DFT results

According to SCAN, Sc2TeSe (space group R-3m) has a volume of 22.8 Å³ per atom.

At the HSE06 hybrid DFT level, tetragonal CsKNa2Te2 (space group P4mm) (+1.2% isotropic strain within the (110) plane) shows a volume of 38.9 Å³ per atom.

At the DFT (PBEsol) level, tetragonal BaMgPtGe2 (space group I-4m2) shows a volume of 21.5 Å³ per atom.

At the PET-MAD-S 1.6 (machine-learned potential) level, orthorhombic Rb4BiAsSb4 (space group Fmm2) (remark: doubtful: it relaxed to a cell whose proportions differ from the given one's by over 8%) shows a volume of 43.6 Å³ per atom.

At the MACE-MPA-0 (machine-learned potential) level, rhombohedral Hf2Mo3Cr (space group R-3m) shows a volume of 17.2 Å³ per atom.

According to SevenNet-0 (machine-learned potential), monoclinic ZnWO4 (uniaxially strained by +1.2% along [001]) has a volume of 11.6 Å³ per atom. Measurements on unstrained ZnWO4 (P2/c) find a volume of 11.03 Å³/atom (diffraction).

At the DFT (PBEsol) level, TiNbVW (space group F-43m) (at 6 GPa) shows a volume of 15.0 Å³ per atom.

At the DFT (PBEsol) level, RbWF6 (space group R-3) shows a volume of 16.7 Å³ per atom.

At the SevenNet-0 (machine-learned potential) level, VPd3 (space group P4/mmm) shows a volume of 14.9 Å³ per atom. Measurements on VPd3 (I4/mmm) find a volume of 14.34 Å³/atom (diffraction).

At the r2SCAN meta-GGA level, D03 Fe3Si (uniaxially strained by -1.6% along [001]) shows a volume of 11.1 Å³ per atom. When unstrained Fe3Si (Fm-3m) is measured, the volume is 11.34 Å³/atom (diffraction).

At the r²SCAN+SOC level, trigonal NbZr3Ti2N6 (space group P-3m1) shows a volume of 11.0 Å³ per atom.

According to AM05, cubic CdY3C (space group Pm-3m) has a volume of 23.1 Å³ per atom.

At the r2SCAN meta-GGA level, trigonal Ba2TiMnSe6 (space group P-3m1) (+0.75% isotropic strain within the (0001) plane) (remark: not the ground state) shows a volume of 26.3 Å³ per atom.

At the DFT (PBEsol) level, orthorhombic B3NP2 (space group Imm2) shows a volume of 9.5 Å³ per atom.

According to DFT-LDA, LuGeTe (space group P4/nmm) has a volume of 22.4 Å³ per atom.

At the r2SCAN meta-GGA level, orthorhombic Sc4InN5 (space group Immm) shows a volume of 11.6 Å³ per atom.

According to DFT (PBEsol), rhombohedral HgInPTe (space group R3m) has a volume of 29.5 Å³ per atom.

According to PET-OMat-S (machine-learned potential), orthorhombic InAlB2Sb4 (space group Pmm2) has a volume of 25.3 Å³ per atom.

According to WC, orthorhombic GeSiC (space group Imm2) (uniaxially strained by +3% along [100]) has a volume of 14.4 Å³ per atom.

According to SCAN+rVV10, orthorhombic In3AlP3As (space group Amm2) has a volume of 24.7 Å³ per atom.

According to HSE06 hybrid DFT, orthorhombic Zn2ScNO2 (space group Cmc21) has a volume of 12.5 Å³ per atom.

At the DFT (PBEsol) level, tetragonal Cd2GeSe4 (space group I-42m) (+0.8% isotropic strain within the (001) plane) shows a volume of 27.7 Å³ per atom.

According to DFT (PBEsol), KNaCd2BiAs (space group Imm2) has a volume of 28.3 Å³ per atom.

According to DFT (PBEsol), ZnHfN2 (space group P3m1) (+1.5% uniaxial strain along [0001]) has a volume of 12.0 Å³ per atom.

According to PET-OMat-S (machine-learned potential), HfAuAl (space group P-6m2) has a volume of 18.2 Å³ per atom.

At the HSE06 hybrid DFT level, tetragonal Ag2HgSiS4 (space group I-42m) shows a volume of 22.6 Å³ per atom.

At the optPBE-vdW level, trigonal MgHg2Zn3Se6 (space group P3m1) shows a volume of 26.8 Å³ per atom.

At the HSE06 hybrid DFT level, orthorhombic Sr2Au3Ga (space group Pmm2) shows a volume of 25.7 Å³ per atom.

According to rMS-RPBEl, orthorhombic Sc3SeTe2 (space group Immm) has a volume of 24.2 Å³ per atom.

According to r2SCAN meta-GGA, monoclinic NaAuPbSe2 (space group P2/c) has a volume of 27.7 Å³ per atom.

According to Stillinger-Weber (force field), orthorhombic Cd2HgZnSTe3 (space group Amm2) has a volume of 29.8 Å³ per atom.

At the HSE06 hybrid DFT level, hexagonal TiHfCAs (space group P-6m2) shows a volume of 14.4 Å³ per atom.